{"formula": "cubic ZrNbF₆ (zirconium niobium fluoride)", "sg": "No. 225", "case": "-3% (001) biaxial strain", "xc": "PBEsol", "calculated E_g [eV]": 0.0}
{"formula": "monoclinic Mo₁₂Pt₂AgAl intermetallic", "sg": "No. 10", "xc": "LDA", "density of states within about 0.4 eV of the Fermi energy [states/eV per atom]": 0.842}
{"formula": "cubic Hf₄Co₇Ge₆ (hafnium cobalt germanide)", "sg": "No. 229", "xc": "PBEsol", "average volume per atom [A^3/atom]": 14}
{"formula": "GaAl2PAs2", "sg": "Imm2", "xc": "MS2", "calculated E_g [eV]": 1.8}
{"formula": "PdPtSi2", "sg": "Pmc21", "case": "on the lattice of PdNiSi2", "xc": "PBEsol", "density of states within about 0.2 eV of the Fermi energy [states/eV per atom]": 0.229}
{"formula": "tetragonal Zr₂CN", "sg": "No. 123", "case": "+2.25% strain applied along the [100] axis", "xc": "LDA", "average volume per atom [A^3/atom]": 12}
{"formula": "27R-SiC", "case": "-0.8% strain applied along the [1-100] axis", "lab value": "unstrained SiC (27-layer polytype, R3m): volume = 10.34 Å³/atom (diffraction)", "xc": "PBEsol", "average volume per atom [A^3/atom]": 10}
{"formula": "orthorhombic B₄N₃As", "sg": "No. 25", "case": "at the lattice parameters of B₄N₃P", "xc": "PBE+D3(BJ)", "remark": "doubtful: the gap is so narrow that the bands may be crossed or inverted", "calculated E_g [eV]": 0.1}